MgZnO2 (space group P-4m2) (+1.2% biaxial strain in the (001) plane) was studied in GLLB-SC, where its calculated minimum direct band gap equals 4.192 eV. Experiment gives MgZnO2 (alloy, P63mc) a band gap of 4.5 eV (film).